Computed values

Within PBEsol, ScCo3C (Pm-3m) (remark: doubtful) is found to have a density of electronic states g(E) within roughly 0.2 eV on either side of the Fermi level of 0.384 states/eV per atom. Cd3F2Br4 (I4/mmm) (under 1.5 GPa) was studied in PET-OMat-S (machine-learned potential), where its atomic volume equals 30.1 Å³/atom. Within PET-MAD-S 1.6 (machine-learned potential), the Rh-Pd compound RhPd (R-3m) (biaxially strained by +0.75% in the (0001) plane) is found to have an atomic volume of 14.5 Å³/atom. An ultrathin sheet of HgGeSe2 was studied in PBEsol, where its ΔHf equals 0.00 eV atom⁻¹. Within HSE06@PBE, rocksalt NaCl (Fm-3m) (+1.5% axial strain in the [111] direction) is found to have a calculated band gap Eg of 6.44 eV. Measurements on unstrained NaCl (Fm-3m) find a band gap of 9.1 eV. gamma-Zn3P2O8 (P21/c) was studied in LDA, where its electron effective mass equals 0.42 mₑ. Within PET-MAD-S 1.6 (machine-learned potential), Al4SbPAs2 (Pm) (+1.5% uniaxial strain along [001]) (remark: without LO-TO splitting) is found to have an ω_max(Γ) of 390 cm^-1. Ca3GeS (Imma) (-4.5% axial strain in the [010] direction) was studied in r2SCAN, where its atomic volume equals 27.7 Å³/atom. 2H-WTe2 (P63/mmc) was studied in rev-vdW-DF2, where its single-crystal elastic constant C33 equals 46.93 GPa, its single-crystal elastic constant C44 equals 21.17 GPa and its Poisson's ratio (Voigt–Reuss–Hill average) equals 0.177. CuAsBr4 (C2/m) (under 1 GPa) was studied in LDA, where its calculated band gap Eg equals 0.21 eV. ordered CdS0.4Se0.2Te0.4 (R3m) was studied in Stillinger-Weber (force field), where its atomic volume equals 28.8 Å³/atom. Within PET-OMAD-S (machine-learned potential), SnPb3SeTe3 (P4/mmm) is found to have a Hill shear modulus of 20.05 GPa, a Young's modulus (Voigt–Reuss–Hill average) of 51.32 GPa, a single-crystal elastic constant C11 of 66.44 GPa, a single-crystal elastic constant C12 of 48.54 GPa, a single-crystal elastic constant C13 of 1.30 GPa and a single-crystal elastic constant C33 of 114.7 GPa. Within PET-MAD-S 1.6 (machine-learned potential), magnesium gold sulfide (MgAu4S6) (R-3m) (remark: without LO-TO splitting) is found to have an ω_max(Γ) of 339 cm^-1. AlRh (C2/m) was studied in PBE, where its density ρ equals 7.653 g/cm3, its mean nearest-neighbor separation equals 2.577 Å, its unit cell dimension a equals 9.242 Å, its lattice parameter b equals 2.914 Å, its length of lattice vector c equals 4.327 Å and its angle β between the conventional lattice vectors a and c equals 104.7 deg. As measured, AlRh (Pm-3m) has a density of 8.1 g/cm³ (X-ray). ruthenium vanadium oxide (RuVO4) (Cmmm) was studied in SevenNet-0 (machine-learned potential) (remark: doubtful: it relaxed to a cell whose proportions differ from the given one's by over 8%), where its atomic volume equals 10.6 Å³/atom. L10 ZnPd (+2% [100] uniaxial strain, lateral dimensions fixed) was studied in PBEsol, where its frequency of the lowest Γ-point optical mode (negative values denote imaginary frequencies) equals 171.8 cm^-1. Within PBEsol, Ti2Ge2TeO (P4mm) is found to have a calculated band gap Eg of 0.00 eV. Na2ClF (P4/mmm) was studied in PBEsol, where its calculated smallest direct gap equals 5.180 eV. Within SevenNet-0+D3(BJ) (machine-learned potential), lithium zirconium tungsten oxide (Li2ZrWO6) (R3) (biaxially strained by -1.5% in the (0001) plane) is found to have an atomic volume of 10.8 Å³/atom. Within GLLB-SC, tungsten sulfide (WS2) (P63/mmc) (biaxially strained by +0.8% in the (0001) plane) is found to have a calculated band gap Eg of 1.36 eV. In experiments on WS2 (layered van der Waals crystal, P63/mmc), the band gap is 1.4 eV (300 K, ionic liquid-gated ambipolar transistor transfer curves). Within LDA, the Be-Zr compound Be12Zr (I4/mmm) is found to have a density of electronic states g(E) within roughly 0.4 eV on either side of the Fermi level of 0.190 states/eV per atom. the Fe-Pt-Pd-Ni compound FePtPdNi (Pmmm) (biaxially strained by -1.5% in the (010) plane) was studied in PET-OMat-S (machine-learned potential), where its atomic volume equals 13.3 Å³/atom. Within LDA, ordered Ga0.5Al0.5P0.5Sb0.5 (Pmm2) (biaxially strained by -1% in the (010) plane) is found to have a calculated smallest direct gap of 0.396 eV. wurtzite AlAs (P63mc) was studied in GFN1-xTB (tight binding), where its atomic volume equals 21.7 Å³/atom. In the lab, AlAs (F-43m) shows a volume of 22.67 Å³/atom (diffraction).